Computed values

compound; symmetry; system; lab value; functional; result
SnIn2ZnO6; #146; temperature: 300; -; HSE; lattice thermal conductivity along the c axis at 300 K (BTE, HSE06) 5.90 W/(m·K)
Cu3GaSe4; I-42m; -; -; r²SCAN; theoretical E_g 0.00 eV
distrontium germanide; #225; -; Sr2Ge (Pnma): volume = 33.67 Å³/atom (diffraction); HSE; atomic volume 37.5 Å³/atom
Bi3O3Se; #148; -; -; r²SCAN; theoretical E_g 0.00 eV